cubic Y2O3 in #206, ion: O, by: vacancy, directions: 3 | r2SCAN (on a learned potential's structures, which DFT didn't relax again where its forces were small, with any size correction from that potential's own relaxations) (remark: here with no correction for the supercell's size) | 3D percolation barrier for vacancy-mediated O migration 1.00 eV
chalcopyrite AgGaSe2 | r2SCAN+rVV10 | volume per atom 24 Å³ per atom; vs measured: volume = 24.26 Å³/atom (diffraction)
KYMg17 in #160 | r2SCAN meta-GGA | net magnetic moment μ 0.0 μB/atom
Th2HgC in R3m | r2SCAN meta-GGA | shear modulus 35 GPa | Young's modulus (Y) 92 GPa
Fe3Sn7 in #229, (100)-oriented surface | r2SCAN meta-GGA | vacuum work function 4.4 eV
orthorhombic Lu2Mo3O12, neutral Mo vacancy (V_{Mo}), Mo-rich | r2SCAN meta-GGA | formation energy E_f 12.3 eV
NiNb2O6 in #15 | r2SCAN+U+rVV10 | shear modulus 26 GPa | Young's modulus (Y) 66 GPa
LiFePO4 in Pnma | r2SCAN+rVV10 | largest atomic magnetic moment 3.38 μB | saturation magnetisation μ_0M_s 0.00 T | min(E_non-FM) − EFM -22 meV per magnetic atom; vs measured: ordered moment = 3.8 μB (olivine, for Fe, neutron diffraction), saturation moment per atom = 0.6286 μB (orthorhombic olivine, single crystal, in a saturating field, 5 K, pulsed-field magnetization)